Relaxed structures from a DFT study of I on Sb's site in AlSb (F-43m)

They can include metastable forms and reference structures, such as a clean host or a free molecule. Learned potentials proposed many of the starting structures, and made any amorphous part.

A periodic cell (Al27ISb26), relaxed in r2SCAN+rVV10:
54
Lattice="9.2372 0 -9.2372 0 9.2372 -9.2372 9.2372 9.2372 0" pbc="T T T"
Al 15.246 15.237 -18.329
Sb 16.923 16.942 -17.194
Sb 13.531 13.548 -17.053
I 10.404 10.452 -16.3
Al 18.325 15.441 -15.531
Al 15.448 18.344 -15.518
Al 15.27 12.285 -15.448
Al 12.267 15.277 -15.442
Sb 16.831 13.872 -13.973
Sb 13.876 16.837 -13.987
Sb 10.697 7.574 -13.83
Sb 7.597 10.696 -13.808
Sb 13.914 10.771 -13.703
Sb 10.789 13.91 -13.686
Al 18.361 12.401 -12.394
Al 12.42 18.396 -12.428
Al 12.333 6.174 -12.31
Al 9.235 9.213 -12.297
Al 15.368 15.372 -12.339
Al 15.479 9.2 -12.158
Al 12.319 12.296 -12.201
Al 9.222 15.483 -12.159
Sb 10.687 4.716 -10.881
Sb 4.71 10.737 -10.909
Sb 7.66 7.678 -10.78
Sb 13.86 7.649 -10.712
Sb 10.756 10.739 -10.733
Sb 17.023 10.829 -10.693
Sb 7.666 13.871 -10.708
Sb 13.886 13.857 -10.705
Sb 10.899 17.011 -10.735
Al 6.178 9.273 -9.253
Al 6.181 3.068 -9.161
Al 3.091 6.153 -9.174
Al 9.244 6.204 -9.231
Al 12.33 9.222 -9.204
Al 9.227 12.311 -9.217
Sb 7.722 4.655 -7.666
Sb 4.633 7.748 -7.686
Sb 10.77 7.706 -7.657
Sb 7.689 10.777 -7.667
Sb 13.853 10.768 -7.651
Sb 10.756 13.856 -7.672
Al 3.071 3.088 -6.13
Al 6.176 6.203 -6.115
Al 9.251 9.267 -6.11
Al 9.023 3.268 -5.815
Al 3.233 9.043 -5.846
Sb 4.631 4.641 -4.617
Sb 7.725 7.721 -4.558
Sb 10.781 10.804 -4.558
Al 6.196 3.119 -3.084
Al 1.028 0.983 -0.61
Al 2.83 2.836 -0.419

A periodic cell (Al27ISb26, charge -4), relaxed in r2SCAN+rVV10 with forces of up to 0.13 eV/Å left:
54
Lattice="9.2372 0 -9.2372 0 9.2372 -9.2372 9.2372 9.2372 0" pbc="T T T"
Al 15.379 15.426 -18.32
Al 11.82 11.515 -18.03
Sb 13.696 13.667 -17.109
Sb 17.135 17.029 -17.097
I 9.543 10.842 -15.944
Al 6.328 9.209 -15.452
Al 12.366 15.306 -15.498
Al 9.257 6.215 -15.416
Al 15.314 12.321 -15.44
Sb 10.881 7.868 -14.067
Sb 13.75 10.619 -14.082
Sb 13.958 16.847 -13.972
Sb 17.008 13.774 -13.921
Sb 10.822 13.92 -13.791
Sb 7.345 10.826 -13.5
Al 9.28 9.242 -12.425
Al 12.38 12.201 -12.425
Al 15.476 15.311 -12.379
Al 12.462 18.391 -12.391
Al 12.142 6.252 -12.311
Al 15.393 9.398 -12.285
Al 9.306 3.094 -12.234
Sb 10.928 16.856 -10.865
Sb 7.806 7.628 -10.849
Sb 13.901 7.689 -10.809
Sb 10.797 10.768 -10.8
Sb 13.966 13.71 -10.845
Sb 17.196 10.627 -10.671
Sb 7.678 13.921 -10.721
Sb 10.936 4.482 -10.62
Sb 4.483 10.713 -10.617
Al 6.322 2.969 -9.263
Al 9.328 6.092 -9.257
Al 6.244 9.17 -9.332
Al 12.376 9.224 -9.262
Al 12.461 15.317 -9.329
Al 9.265 12.335 -9.249
Al 0.855 9.495 -9.124
Sb 4.68 7.69 -7.783
Sb 7.603 4.747 -7.688
Sb 10.801 7.707 -7.7
Sb 7.709 10.775 -7.731
Sb 13.928 10.766 -7.692
Sb 10.841 13.881 -7.724
Al 2.872 9.551 -6.976
Al 3.138 3.097 -6.158
Al 9.271 9.273 -6.154
Al 6.107 6.262 -6.125
Al 8.602 3.626 -5.506
Sb 4.562 4.715 -4.559
Sb 7.705 7.771 -4.585
Sb 10.856 10.775 -4.6
Al 9.251 6.202 -3.051
Al 5.877 3.177 -2.786

A periodic cell (Al27ISb26, charge -3, atomic moments summing to 0.3 μB), relaxed in r2SCAN+rVV10:
54
Lattice="9.2372 0 -9.2372 0 9.2372 -9.2372 9.2372 9.2372 0" pbc="T T T"
Al 15.238 15.268 -18.371
Sb 16.866 16.904 -17.153
Sb 13.659 13.61 -16.988
I 9.373 10.518 -16.32
Al 18.431 15.536 -15.495
Al 15.397 12.353 -15.371
Al 12.309 15.283 -15.419
Al 15.433 18.351 -15.449
Sb 10.901 7.903 -14.136
Sb 13.867 10.728 -13.898
Sb 17.026 13.893 -13.91
Sb 13.871 16.832 -13.894
Sb 10.765 13.86 -13.756
Sb 7.4 10.748 -13.616
Al 12.109 6.225 -12.38
Al 9.307 9.235 -12.436
Al 9.292 3.178 -12.276
Al 6.219 6.113 -12.331
Al 3.181 9.162 -12.309
Al 15.399 9.246 -12.264
Al 12.371 12.261 -12.314
Al 9.238 15.434 -12.22
Sb 7.86 7.617 -10.839
Sb 13.828 7.625 -10.813
Sb 10.784 10.758 -10.777
Sb 17.04 10.77 -10.793
Sb 13.92 13.807 -10.763
Sb 4.635 10.697 -10.672
Sb 7.664 13.875 -10.719
Sb 10.851 16.929 -10.732
Sb 10.978 4.463 -10.627
Al 9.367 6.061 -9.263
Al 6.323 9.164 -9.306
Al 6.243 3.019 -9.217
Al 3.185 6.156 -9.22
Al 12.354 9.201 -9.249
Al 9.267 12.334 -9.225
Al 2.909 11.493 -8.788
Sb 7.64 4.723 -7.69
Sb 4.721 7.745 -7.729
Sb 10.799 7.683 -7.673
Sb 7.733 10.784 -7.684
Sb 13.879 10.755 -7.679
Sb 10.81 13.891 -7.69
Al 3.103 9.682 -6.727
Al 3.106 3.089 -6.142
Al 6.134 6.228 -6.112
Al 9.288 9.267 -6.121
Al 8.751 3.396 -5.695
Sb 4.571 4.695 -4.582
Sb 7.731 7.729 -4.575
Sb 10.844 10.78 -4.555
Al 5.981 3.156 -2.905
Al 0.956 0.839 -0.418

A periodic cell (Al27ISb26, charge -1, atomic moments summing to 0.3 μB), relaxed in r2SCAN+rVV10 with forces of up to 0.10 eV/Å left:
54
Lattice="9.2372 0 -9.2372 0 9.2372 -9.2372 9.2372 9.2372 0" pbc="T T T"
Al 15.23 15.237 -18.322
Sb 16.888 16.909 -17.162
Sb 13.573 13.575 -16.99
I 9.921 10.352 -16.308
Al 18.368 15.47 -15.498
Al 15.44 18.351 -15.485
Al 15.307 12.29 -15.4
Al 12.263 15.293 -15.415
Sb 13.874 16.838 -13.95
Sb 10.793 7.678 -13.915
Sb 16.895 13.873 -13.946
Sb 7.55 10.725 -13.755
Sb 13.889 10.748 -13.744
Sb 10.757 13.905 -13.7
Al 18.41 12.384 -12.359
Al 12.42 18.407 -12.392
Al 12.305 6.193 -12.337
Al 9.267 9.223 -12.344
Al 15.399 15.366 -12.336
Al 15.443 9.214 -12.18
Al 12.32 12.289 -12.239
Al 9.221 15.499 -12.157
Sb 4.706 10.734 -10.854
Sb 10.781 4.645 -10.831
Sb 7.725 7.667 -10.806
Sb 13.853 7.639 -10.724
Sb 10.759 10.748 -10.739
Sb 17.045 10.792 -10.717
Sb 13.891 13.841 -10.737
Sb 7.667 13.882 -10.697
Sb 10.898 17.015 -10.706
Al 9.286 6.165 -9.254
Al 6.217 9.233 -9.267
Al 6.199 3.046 -9.205
Al 3.127 6.144 -9.193
Al 12.336 9.223 -9.211
Al 9.237 12.321 -9.209
Sb 7.706 4.664 -7.702
Sb 4.682 7.71 -7.705
Sb 10.774 7.7 -7.665
Sb 7.693 10.778 -7.67
Sb 13.868 10.77 -7.662
Sb 10.776 13.872 -7.674
Al 3.083 3.087 -6.138
Al 6.179 6.188 -6.13
Al 3.188 9.247 -6.147
Al 9.25 9.259 -6.116
Al 8.945 3.298 -5.83
Sb 4.627 4.646 -4.613
Sb 7.711 7.721 -4.565
Sb 10.797 10.789 -4.568
Al 6.151 3.136 -3.032
Al 1.047 0.983 -0.527
Al 2.882 2.757 -0.214

A periodic cell (Al27ISb26, charge -2), relaxed in r2SCAN+rVV10:
54
Lattice="9.2372 0 -9.2372 0 9.2372 -9.2372 9.2372 9.2372 0" pbc="T T T"
Sb 13.938 13.932 -16.946
Sb 16.893 16.948 -16.841
Al 9.557 11.224 -15.711
Al 12.211 15.272 -15.375
Al 18.432 15.382 -15.343
Al 15.277 18.391 -15.29
Al 11.769 9.726 -15.186
Sb 10.625 13.59 -14.046
Sb 7.724 10.653 -13.872
Sb 10.696 7.696 -13.789
Sb 13.825 10.797 -13.813
Sb 16.889 13.838 -13.821
Sb 13.719 16.832 -13.803
Al 9.376 15.363 -12.378
Al 12.276 12.385 -12.318
Al 15.329 15.361 -12.258
Al 9.132 9.144 -12.188
Al 12.248 18.449 -12.243
Sb 4.909 10.779 -11.084
Sb 10.775 4.684 -10.855
Sb 13.865 7.719 -10.779
Sb 10.753 10.762 -10.777
Sb 7.764 13.901 -10.801
Sb 16.883 10.807 -10.748
Sb 13.752 13.903 -10.693
Sb 10.584 17.057 -10.659
Sb 7.633 7.59 -10.639
Al 6.143 3.159 -9.207
Al 3.025 6.313 -9.189
Al 6.068 9.212 -9.18
Al 12.305 9.243 -9.222
Al 9.239 12.32 -9.227
Al 9.208 6.037 -9.134
Al 9.052 0.502 -8.7
I 2.594 10.538 -8.71
Sb 10.768 7.671 -7.695
Sb 7.685 10.766 -7.703
Sb 13.858 10.768 -7.673
Sb 10.758 13.889 -7.676
Sb 7.875 4.355 -7.557
Sb 4.496 7.813 -7.506
Al 6.215 6.12 -6.297
Al 6.138 12.286 -6.154
Al 12.304 12.319 -6.157
Al 9.212 9.205 -6.147
Sb 4.645 4.659 -4.681
Sb 7.697 7.636 -4.621
Sb 10.766 10.764 -4.619
Al 6.368 3.182 -3.285
Al 3.105 6.208 -3.134
Al 6.184 9.237 -3.103
Al 9.22 12.286 -3.069
Al 3.586 3.449 -0.513
Al 6.236 6.225 -0.016

A periodic cell (Al27ISb26, charge +1, atomic moments summing to 0.3 μB), relaxed in r2SCAN+rVV10:
54
Lattice="9.2372 0 -9.2372 0 9.2372 -9.2372 9.2372 9.2372 0" pbc="T T T"
Al 15.387 15.381 -18.442
I 10.712 10.687 -17.006
Sb 13.844 13.842 -16.885
Sb 16.894 16.905 -16.858
Sb 10.759 7.698 -13.855
Sb 10.83 13.844 -13.866
Sb 7.693 10.772 -13.849
Sb 13.881 10.811 -13.832
Sb 16.941 13.872 -13.847
Sb 13.869 16.948 -13.843
Al 6.168 6.171 -12.31
Al 12.356 6.188 -12.3
Al 9.25 9.256 -12.302
Al 15.432 9.256 -12.284
Al 12.33 12.317 -12.289
Al 9.272 15.384 -12.324
Sb 10.753 4.645 -10.795
Sb 7.697 7.722 -10.78
Sb 4.627 10.773 -10.787
Sb 10.785 10.786 -10.768
Sb 16.94 10.869 -10.773
Sb 7.716 13.891 -10.76
Sb 13.869 13.873 -10.771
Sb 10.854 16.908 -10.816
Sb 13.887 7.72 -10.747
Al 9.241 6.193 -9.238
Al 12.312 9.236 -9.234
Al 6.173 9.257 -9.229
Al 9.231 12.313 -9.244
Al 15.364 12.319 -9.221
Al 12.312 15.368 -9.225
Sb 7.686 4.643 -7.724
Sb 4.624 7.698 -7.718
Sb 10.783 7.705 -7.692
Sb 7.707 10.785 -7.691
Sb 13.839 10.783 -7.693
Sb 10.778 13.837 -7.701
Al 12.325 6.181 -6.151
Al 9.242 9.237 -6.163
Al 15.368 9.255 -6.153
Al 9.252 15.368 -6.166
Al 3.091 3.093 -6.149
Al 9.154 3.186 -6.07
Al 6.179 6.186 -6.122
Al 3.183 9.173 -6.057
Al 6.185 12.316 -6.148
Sb 4.628 4.635 -4.612
Sb 7.73 7.719 -4.59
Sb 10.784 10.784 -4.638
Al 6.177 3.117 -3.064
Al 12.321 9.255 -3.108
Al 9.255 12.32 -3.113
Al 8.463 8.449 -0.774
Al 3.165 3.183 -0.086

A periodic cell (Al64ISb63, charge -1, atomic moments summing to 0.2 μB), relaxed in r2SCAN+rVV10:
128
Lattice="-12.3163 0 12.3163 0 12.3163 12.3163 -12.3163 12.3163 0" pbc="T T T"
Al -6.157 3.094 3.083
Al -9.24 6.178 3.077
Al -0.142 3.108 3.209
Al -9.129 12.229 3.179
Sb -4.618 4.635 4.627
Sb -7.7 7.722 4.617
Sb -10.806 10.775 4.607
Sb -13.93 13.828 4.67
Al -9.235 3.095 6.158
Al -3.095 3.092 6.185
Al -12.32 6.163 6.16
Al -6.152 6.183 6.164
Al -9.233 9.258 6.16
Al -12.332 12.314 6.17
Al -9.242 15.387 6.176
Al -12.309 18.464 6.155
Sb -7.692 4.636 7.698
Sb -10.772 7.706 7.697
Sb -4.606 7.713 7.71
Sb -13.862 10.766 7.705
Sb -7.688 10.784 7.707
Sb -10.786 13.847 7.707
Sb -16.946 13.865 7.693
Sb -13.857 16.949 7.702
Al -6.137 3.094 9.223
Al -9.222 6.17 9.246
Al -12.319 9.226 9.245
Al -15.403 12.32 9.229
Al -9.235 12.313 9.249
Al -12.322 15.402 9.237
Al -6.145 9.251 9.262
Al -15.374 18.494 9.259
Al -2.939 12.288 9.376
Sb -19.967 13.825 10.703
Sb -10.769 4.613 10.758
Sb -13.851 7.673 10.782
Sb -7.689 7.702 10.788
Sb -16.927 10.766 10.77
Sb -10.78 10.771 10.785
Sb -4.623 10.784 10.813
Sb -13.861 13.857 10.772
Sb -7.703 13.866 10.78
Sb -16.932 16.949 10.774
Sb -10.777 16.943 10.771
Sb -13.847 20.055 10.786
Al -1.02 11.285 11.296
Al -9.099 3.114 12.174
Al -12.31 6.13 12.325
Al -18.473 6.162 12.314
Al -15.388 9.226 12.314
Al -9.233 9.235 12.325
Al -18.462 12.313 12.3
Al -12.316 12.322 12.318
Al -6.182 12.307 12.319
Al -15.396 15.402 12.31
Al -9.238 15.409 12.314
Al -3.094 15.391 12.313
Al -18.477 18.465 12.322
Al -12.336 18.476 12.296
Al -9.259 21.54 12.284
Al -15.36 21.6 12.367
Sb -20.021 10.769 13.824
Sb -16.926 13.847 13.847
Sb -10.789 20.014 13.843
Sb -13.876 4.614 13.864
Sb -16.935 7.706 13.861
Sb -10.782 7.688 13.851
Sb -13.848 10.771 13.853
Sb -7.703 10.773 13.873
I -23.052 13.864 13.87
Sb -10.774 13.867 13.858
Sb -4.639 13.859 13.857
Sb -20.008 16.919 13.855
Sb -13.861 16.943 13.854
Sb -7.7 16.952 13.86
Sb -16.945 20.002 13.852
Sb -13.834 23.155 13.917
Al -9.25 6.137 15.385
Al -15.386 6.169 15.41
Al -12.308 9.234 15.4
Al -18.472 9.256 15.4
Al -15.384 12.312 15.398
Al -9.232 12.321 15.4
Al -3.123 12.302 15.403
Al -18.456 15.386 15.391
Al -12.319 15.408 15.394
Al -15.413 18.47 15.396
Al -18.482 21.522 15.396
Al -12.348 21.542 15.374
Sb -13.845 7.701 16.944
Sb -16.926 10.783 16.945
Sb -10.76 10.773 16.929
Sb -13.854 13.866 16.93
Sb -7.696 13.873 16.937
Sb -23.097 16.915 16.938
Sb -16.925 16.915 16.945
Sb -10.775 16.952 16.933
Sb -20.02 19.983 16.929
Sb -13.862 20.003 16.935
Sb -16.961 23.08 16.941
Sb -19.985 13.868 16.964
Al -15.37 9.25 18.487
Al -18.438 12.32 18.512
Al -12.314 12.307 18.45
Al -6.165 12.316 18.469
Al -15.409 15.363 18.5
Al -18.477 18.453 18.472
Al -21.554 21.522 18.466
Al -15.402 21.548 18.469
Sb -13.819 10.784 20.009
Sb -10.778 13.86 19.992
Sb -20.004 16.914 20.023
Sb -13.855 16.932 20.003
Sb -23.096 20.001 20.004
Sb -16.936 20 20.012
Sb -20.009 23.08 19.989
Sb -16.874 13.798 20.076
Al -9.234 12.301 21.508
Al -18.45 15.364 21.541
Al -12.321 15.391 21.539
Al -21.551 18.47 21.535
Al -18.479 21.547 21.546
Al -15.397 18.456 21.553
Al -24.583 21.599 21.587
Sb -16.947 16.932 23.095
Sb -20.012 20.003 23.088
Sb -23.034 23.153 23.114
Sb -13.757 13.938 23.192

A periodic cell (Al64ISb63, charge +2), relaxed in r2SCAN+rVV10:
128
Lattice="-12.3163 0 12.3163 0 12.3163 12.3163 -12.3163 12.3163 0" pbc="T T T"
Al -6.162 6.163 0.001
Al -6.169 3.089 3.077
Al -3.094 6.177 3.09
Al -6.143 9.222 3.097
Al -9.07 12.151 3.245
Al -0.181 3.263 3.259
Sb -4.623 4.621 4.613
Sb -7.698 7.688 4.619
Sb -10.811 10.756 4.643
Sb -13.879 13.82 4.643
Al -6.161 0.018 6.155
Al -3.094 3.099 6.174
Al -12.314 6.162 6.154
Al -6.152 6.161 6.164
Al -0.011 6.176 6.175
Al -15.396 9.248 6.163
Al -9.219 9.222 6.174
Al -3.077 9.232 6.158
Al -12.307 12.326 6.198
Al -6.14 12.301 6.176
Al -9.236 15.395 6.2
Sb -7.703 4.62 7.692
Sb -10.79 7.706 7.7
Sb -4.616 7.702 7.699
Sb -13.861 10.783 7.706
Sb -7.697 10.778 7.707
Sb -16.935 13.857 7.705
Sb -10.772 13.86 7.721
Sb -13.85 16.935 7.705
Al -6.148 3.101 9.227
Al -15.396 6.168 9.235
Al -9.226 6.176 9.223
Al -3.083 6.16 9.235
Al -18.47 9.249 9.235
Al -6.156 9.232 9.238
Al -0.017 9.22 9.222
Al -12.312 9.253 9.244
Al -15.387 12.332 9.246
Al -3.095 12.301 9.22
Al -6.163 15.397 9.242
Al -9.237 18.477 9.244
Al -9.229 12.317 9.251
Al -12.314 15.405 9.252
Sb -10.819 4.643 10.753
Sb -13.862 7.713 10.769
Sb -7.701 7.703 10.782
Sb -16.927 10.782 10.771
Sb -10.776 10.787 10.783
Sb -4.625 10.779 10.778
Sb -19.993 13.82 10.755
Sb -13.849 13.864 10.784
Sb -7.698 13.865 10.78
Sb -16.93 16.936 10.784
Sb -10.77 16.939 10.781
Sb -13.855 20.005 10.779
Al -9.063 3.257 12.14
Al -0.162 12.154 12.152
Al -12.314 6.205 12.318
Al -6.143 6.176 12.308
Al -3.095 9.222 12.301
Al -15.388 9.253 12.319
Al -9.232 9.254 12.315
Al -18.435 12.325 12.325
Al -12.31 12.327 12.322
Al -6.171 12.315 12.311
Al -15.383 15.404 12.318
Al -9.238 15.397 12.319
Al -3.121 15.394 12.314
Al -12.32 18.463 12.316
Al -9.242 21.517 12.321
Sb -13.879 4.644 13.813
Sb -16.933 7.706 13.842
Sb -19.989 10.754 13.821
Sb -7.698 16.939 13.848
Sb -10.775 7.722 13.856
Sb -13.849 10.787 13.855
Sb -7.701 10.787 13.861
I -23.093 13.852 13.853
Sb -16.913 13.86 13.861
Sb -10.775 13.865 13.857
Sb -4.64 13.859 13.852
Sb -13.854 16.937 13.865
Sb -19.993 16.958 13.898
Sb -16.936 20.02 13.873
Sb -10.776 19.994 13.857
Sb -13.879 23.072 13.89
Al -9.238 6.204 15.394
Al -12.317 9.253 15.399
Al -6.163 9.252 15.396
Al -15.382 12.316 15.402
Al -9.239 12.328 15.393
Al -3.118 12.324 15.388
Al -18.433 15.395 15.397
Al -12.314 15.396 15.394
Al -15.389 18.478 15.397
Al -9.234 18.462 15.4
Al -12.311 21.519 15.391
Sb -13.849 7.702 16.93
Sb -16.926 10.778 16.934
Sb -10.771 10.786 16.929
Sb -13.852 13.864 16.933
Sb -7.699 13.864 16.93
Sb -16.929 16.949 16.943
Sb -10.785 16.938 16.934
Sb -20.005 20.026 16.943
Sb -13.863 20.021 16.946
Sb -16.94 23.098 16.945
Sb -19.99 13.892 16.959
Sb -23.052 16.96 16.958
Al -9.238 9.25 18.468
Al -12.32 12.314 18.46
Al -15.39 15.397 18.468
Al -9.237 15.403 18.461
Al -18.471 18.483 18.479
Sb -13.853 10.778 20.006
Sb -16.934 13.873 20.015
Sb -10.779 13.858 19.991
Sb -20.006 16.948 20.021
Sb -13.864 16.949 20.006
Sb -23.077 20.02 20.013
Sb -16.934 20.024 20.015
Sb -20.005 23.097 20.006
Al -9.244 12.322 21.513
Al -12.318 15.394 21.51
Sb -13.878 13.892 23.069
Sb -16.942 16.949 23.084
Sb -20.004 20.02 23.084
Sb -23.059 23.07 23.068

A periodic cell (Al64ISb63), relaxed in r2SCAN+rVV10:
128
Lattice="-12.3163 0 12.3163 0 12.3163 12.3163 -12.3163 12.3163 0" pbc="T T T"
Al -6.162 3.088 3.073
Al -9.243 6.171 3.074
Al -6.152 9.241 3.087
Al -0.107 3.181 3.18
Al -9.126 12.21 3.19
Sb -4.625 4.631 4.617
Sb -7.698 7.703 4.617
Sb -10.813 10.759 4.62
Sb -13.881 13.827 4.62
Al -9.243 3.087 6.154
Al -3.082 3.1 6.16
Al -6.148 6.181 6.168
Al -9.228 9.242 6.162
Al -12.318 12.321 6.174
Al -6.132 12.304 6.184
Al -9.23 15.381 6.189
Al -12.309 18.465 6.158
Sb -7.699 4.631 7.689
Sb -10.787 7.699 7.689
Sb -4.602 7.705 7.713
Sb -13.869 10.777 7.694
Sb -7.692 10.769 7.706
Sb -10.774 13.843 7.716
Sb -16.94 13.86 7.691
Sb -13.848 16.934 7.703
Al -6.155 3.1 9.232
Al -9.23 6.169 9.233
Al -12.32 9.241 9.234
Al -15.394 12.33 9.238
Al -12.309 15.399 9.247
Al -6.137 15.357 9.224
Al -6.152 9.238 9.256
Al -9.224 12.307 9.254
Al -2.971 12.29 9.344
Al -15.378 18.48 9.255
Sb -20.012 13.826 10.749
Sb -10.808 4.623 10.753
Sb -13.866 7.697 10.766
Sb -7.694 7.687 10.786
Sb -16.938 10.777 10.763
Sb -10.776 10.768 10.782
Sb -4.619 10.77 10.794
Sb -13.848 13.857 10.784
Sb -7.693 13.856 10.787
Sb -16.929 16.933 10.783
Sb -10.764 16.936 10.777
Sb -13.845 20.025 10.787
Al -1.018 11.288 11.298
Al -9.134 3.182 12.206
Al -12.317 6.177 12.316
Al -15.397 9.243 12.312
Al -9.225 9.24 12.32
Al -18.459 12.321 12.315
Al -12.308 12.315 12.323
Al -6.168 12.298 12.314
Al -15.386 15.399 12.323
Al -9.231 15.399 12.317
Al -3.106 15.378 12.294
Al -18.473 18.464 12.324
Al -12.329 18.46 12.303
Al -6.162 18.468 12.306
Al -9.252 21.525 12.289
Al -15.359 21.588 12.347
Sb -13.879 4.623 13.825
Sb -16.94 7.699 13.844
Sb -20.012 10.758 13.819
I -23.106 13.827 13.845
Sb -16.935 19.998 13.847
Sb -10.79 20.004 13.842
Sb -10.773 7.704 13.855
Sb -13.849 10.77 13.856
Sb -7.695 10.771 13.871
Sb -16.917 13.843 13.858
Sb -10.769 13.858 13.858
Sb -4.637 13.853 13.852
Sb -20.009 16.925 13.888
Sb -13.855 16.935 13.867
Sb -7.701 16.948 13.858
Sb -13.824 23.124 13.91
Al -15.397 6.17 15.403
Al -9.236 6.175 15.396
Al -12.309 9.24 15.404
Al -15.378 12.308 15.408
Al -9.232 12.316 15.399
Al -3.111 12.293 15.379
Al -18.444 15.38 15.403
Al -12.312 15.397 15.396
Al -15.412 18.465 15.398
Al -18.469 21.53 15.39
Al -12.343 21.524 15.38
Sb -13.844 7.69 16.937
Sb -16.926 10.77 16.939
Sb -10.761 10.772 16.936
Sb -13.844 13.859 16.936
Sb -7.698 13.868 16.933
Sb -23.06 16.925 16.94
Sb -10.775 16.946 16.93
Sb -20.005 20.005 16.944
Sb -13.867 20 16.938
Sb -16.951 23.087 16.938
Sb -19.991 13.866 16.958
Sb -16.923 16.916 16.951
Al -15.377 9.239 18.48
Al -12.32 12.299 18.462
Al -6.167 12.316 18.466
Al -15.408 15.357 18.494
Al -18.47 18.457 18.479
Al -12.327 18.467 18.468
Al -21.559 21.531 18.479
Al -15.404 21.547 18.468
Sb -13.837 10.77 20.012
Sb -10.781 13.853 19.995
Sb -19.997 16.917 20.026
Sb -13.862 16.928 19.998
Sb -23.103 19.999 20.013
Sb -16.931 20.003 20.017
Sb -20.011 23.087 19.998
Sb -16.895 13.795 20.053
Al -9.254 12.294 21.521
Al -12.339 15.378 21.526
Al -21.551 18.467 21.537
Al -18.48 21.547 21.544
Al -15.397 18.454 21.552
Al -24.603 21.59 21.592
Sb -16.95 16.927 23.086
Sb -20.009 20 23.082
Sb -23.038 23.125 23.125
Sb -13.786 13.92 23.162

A periodic cell (Al64ISb63, charge -2), relaxed in r2SCAN+rVV10:
128
Lattice="-12.3163 0 12.3163 0 12.3163 12.3163 -12.3163 12.3163 0" pbc="T T T"
Al -3.056 3.058 0.023
I -12.061 13.455 2.08
Al -12.368 9.388 3.006
Al -3.126 6.198 3.096
Al -6.165 9.249 3.086
Al -0.4 3.305 3.405
Sb -10.64 10.984 4.352
Sb -4.669 4.646 4.634
Sb -7.733 7.729 4.61
Sb -14.11 13.836 4.803
Al -9.328 9.348 6.028
Al -12.269 12.302 6.038
Al -9.25 3.079 6.177
Al -6.218 6.188 6.165
Al -3.09 9.255 6.187
Al -6.183 12.329 6.165
Al -9.238 15.36 6.153
Al -12.346 18.5 6.217
Al -3.24 3.113 6.288
Sb -10.768 7.735 7.631
Sb -13.815 10.778 7.623
Sb -7.737 4.646 7.719
Sb -4.646 7.706 7.704
Sb -7.743 10.767 7.664
Sb -10.809 13.843 7.679
Sb -13.906 16.945 7.731
Sb -17.03 13.824 7.758
Al -12.298 3.191 9.249
Al -12.326 9.219 9.199
Al -6.203 9.247 9.233
Al -15.358 12.302 9.18
Al -9.257 12.313 9.221
Al -12.331 15.394 9.232
Al -6.163 15.39 9.241
Al -9.24 18.472 9.236
Al -6.194 3.101 9.258
Al -9.338 6.149 9.267
Al -3.11 6.184 9.272
Al -3.051 12.313 9.305
Al -12.343 21.615 9.335
Sb -16.835 10.711 10.719
Sb -19.907 13.77 10.735
Sb -13.813 7.643 10.766
Sb -7.733 7.679 10.762
Sb -4.637 10.744 10.789
Sb -10.794 10.762 10.763
Sb -7.715 13.848 10.775
Sb -13.872 13.853 10.769
Sb -16.965 16.94 10.796
Sb -10.793 16.94 10.775
Sb -13.906 20.034 10.815
Sb -10.613 4.459 10.895
Al -11.373 0.975 11.771
Al -12.218 6.086 12.245
Al -18.373 12.234 12.246
Al -6.325 6.033 12.334
Al -21.516 9.247 12.326
Al -15.35 9.179 12.302
Al -9.253 9.221 12.315
Al -12.329 12.304 12.306
Al -6.159 12.312 12.317
Al -15.414 15.391 12.323
Al -9.25 15.396 12.313
Al -12.318 18.506 12.319
Al -15.518 21.464 12.409
Al -21.585 14.581 12.628
Sb -13.905 23.076 13.659
Sb -13.905 4.715 13.839
Sb -19.945 10.773 13.822
Sb -20.189 16.714 13.788
Sb -13.86 16.944 13.846
Sb -7.706 16.942 13.848
Sb -16.954 7.715 13.856
Sb -10.793 7.677 13.855
Sb -13.863 10.761 13.858
Sb -7.713 10.767 13.856
Sb -16.951 13.846 13.856
Sb -4.609 13.834 13.873
Sb -10.795 13.85 13.854
Sb -17.085 19.885 13.863
Sb -10.797 20.064 13.858
Al -21.403 12.821 14.813
Al -21.575 18.386 15.336
Al -15.381 24.51 15.342
Al -12.318 9.228 15.403
Al -15.402 12.319 15.395
Al -9.248 12.31 15.397
Al -18.492 15.426 15.4
Al -12.326 15.405 15.397
Al -6.163 15.392 15.384
Al -15.396 18.496 15.393
Al -9.256 18.503 15.371
Al -18.528 21.504 15.41
Sb -13.846 13.843 16.943
Sb -20.017 13.854 16.909
Sb -7.712 13.862 16.933
Sb -16.907 16.926 16.928
Sb -10.772 16.942 16.926
Sb -20.072 19.936 16.921
Sb -13.826 20.07 16.871
Sb -16.969 23.056 16.92
Sb -13.873 7.709 16.958
Sb -16.94 10.787 16.951
Sb -10.784 10.77 16.951
Sb -23.121 16.949 16.987
Al -6.173 12.291 18.448
Al -12.329 18.52 18.423
Al -15.394 21.537 18.446
Al -12.295 12.333 18.511
Al -15.393 15.379 18.488
Al -18.471 18.449 18.459
Al -21.58 21.5 18.471
Sb -13.854 10.792 20.04
Sb -16.923 13.833 20.045
Sb -20.025 16.924 20.005
Sb -13.836 16.962 19.961
Sb -16.923 19.987 19.996
Sb -20.002 23.038 19.963
Sb -10.76 13.859 20.073
Sb -23.137 20.047 20.084
Al -15.383 18.45 21.539
Al -18.453 21.532 21.529
Al -21.487 24.564 21.543
Sb -13.8 13.909 23.087
Sb -16.92 16.915 23.1
Sb -20.005 20.011 23.08
Sb -23.072 23.143 23.166
Al -18.467 18.469 24.621
